Calculated properties

GW (G0W0 from PBE) gives Al1 B1 N2 in No. 156 ((10-10) biaxial strain, ε = +2.4%) a calculated E_gap of 5.11 eV.
When NbFeSb (F-43m) is measured, the band gap is 0.51 eV (at an unstated temperature, from high-temperature transport measurements). hybrid DFT (HSE06) gives niobium iron antimonide half-Heusler a calculated E_gap of 1.22 eV.